DFT results

Zn2VO4 (space group Imma); r2SCAN+U; maximum local magnetic moment 0.80 μ_B; J_s 0.00 T; E(lowest non-FM order) − E(FM) -7 meV per magnetic atom
T′-Sm2CuO4 (space group I4/mmm); r²SCAN (remark: 4f moments left out); maximum local magnetic moment 0.48 μ_B; J_s 0.00 T; E(lowest non-FM order) − E(FM) -46 meV per magnetic atom [lab value: ordered moment 0.37 μB (layered cuprate, for Sm)]
Fe5Pd4 (space group I4/mmm); r²SCAN; maximum local magnetic moment 3.20 μ_B; J_s 1.59 T; absolute DOS spin polarization at E_F 65 %; E(lowest non-FM order) − E(FM) 80 meV per magnetic atom
kagome FeSn (space group P6/mmm); r²SCAN; maximum local magnetic moment 2.60 μ_B; J_s 0.76 T; absolute DOS spin polarization at E_F 8 %; E(lowest non-FM order) − E(FM) 13 meV per magnetic atom [lab value: ordered moment 1.5 μB (B35, for Fe, 77 K)]
CsBa2Cr2F11 (space group I4/mmm); r2SCAN+U; maximum local magnetic moment 2.39 μ_B; J_s 0.00 T; E(lowest non-FM order) − E(FM) -10 meV per magnetic atom
NbMnPd6 (space group P4/mmm); r²SCAN (remark: the magnetic order is undecided); maximum local magnetic moment 4.28 μ_B; J_s 0.45 T; absolute DOS spin polarization at E_F 16 %; E(lowest non-FM order) − E(FM) 2 meV per magnetic atom
PrZnSn (space group Pnma); r²SCAN (remark: 4f moments left out; the magnetic order is undecided); maximum local magnetic moment 0.10 μ_B; J_s 0.04 T; absolute DOS spin polarization at E_F 1 %; E(lowest non-FM order) − E(FM) 1 meV per magnetic atom
Sc3Ge (space group Pm-3m); r²SCAN; maximum local magnetic moment 0.64 μ_B; J_s 0.37 T; absolute DOS spin polarization at E_F 47 %; E(lowest non-FM order) − E(FM) 42 meV per magnetic atom
Tl2CuBr4 (space group P4/mmm); r²SCAN; maximum local magnetic moment 0.47 μ_B; J_s 0.00 T; E(lowest non-FM order) − E(FM) -21 meV per magnetic atom
Cs2KMoCl6 (space group Fm-3m); HSE06; maximum local magnetic moment 2.08 μ_B; J_s 0.00 T; E(lowest non-FM order) − E(FM) -2 meV per magnetic atom
MnRh3 (space group Pm-3m); r²SCAN; maximum local magnetic moment 3.73 μ_B; J_s 0.00 T; absolute DOS spin polarization at E_F 0.00 %; E(lowest non-FM order) − E(FM) -131 meV per magnetic atom
GaCr4Se8 (space group F-43m); r²SCAN; maximum local magnetic moment 2.85 μ_B; J_s 0.45 T; absolute DOS spin polarization at E_F 100 %; E(lowest non-FM order) − E(FM) 15 meV per magnetic atom